Calculated properties

| Compound | Space group | System | Theory | Remark | Result | lab value |
|---|---|---|---|---|---|---|
| Pb$_4$CdSe$_3$Te$_2$ | Cm, No. 8 | - | DFT (PBE) | - | average nearest-neighbor distance at the 6-coordinate Cd site 2.956 Å | - |
| Ge2Sb2Se2Te3 | Cm | +4.5% biaxial strain in the (001) plane | DFT (PBE) | - | V/N 33 A^3/atom | - |
| intermetallic FeMn$_2$Ni | P2/m, No. 10 | - | DFT (PBEsol) | doubtful | ΔE$_f$ 0.1 eV/atom | - |
| alpha-GeTe | R3m | +1.5% biaxial strain in the (0001) plane | DFT-LDA | - | V/N 26 A^3/atom | unstrained GeTe (Fm-3m): volume = 27.27 Å³/atom (diffraction) |
| intermetallic CoCu$_5$Sn$_6$ | R$\bar{3}$, No. 148 | - | SevenNet-l3i5 (machine-learned potential) | - | ΔE$_f$ 0.0 eV/atom | - |
| tin silicide (Sn$_7$Si$_5$) | P3m1, No. 156 | - | SevenNet-l3i5 (machine-learned potential) | - | ΔE$_f$ 0.2 eV/atom | - |
| cadmium chloride (CdCl$_2$) | - | atomically thin sheet, ε$_{biax}$ = +2% in plane | PW91 | - | electron affinity 4.3 eV | - |
| intermetallic LiRh$_4$Au$_2$Cd | Pmmm, No. 47 | - | PET-OMat-S (machine-learned potential) | - | lowest zone-centre optic mode frequency (negative when imaginary) 49.88 1/cm | - |